DFT results

HSE06@PBE run on Sn4S5Se3 (space group Pm) finished: calculated widest gap near the Fermi level = 1.211 eV, calculated gap between filled and empty levels = 1.211 eV [lab value: SnS1.25Se0.75 (alloy, P-3m1): optical gap = 1.71 eV (300 K, piezoreflectance)]
SevenNet-0 (machine-learned potential) run on willemite-II silicon nitride, neutral H interstitial, 28-atom cell, Si-rich finished: defect formation energy = 1.01 eV
DFT-PBEsol run on cubic SnK4Te4 (space group P-43m), substitutional As on the Te site, 12.5% As finished: net spin moment of the cell = 1 μB, largest spin moment on one atom = 0.335 μB
PET-OMat-S (machine-learned potential) run on orthorhombic NiPt2Co (space group Cmmm) finished: energy of formation = -0.10 eV per atom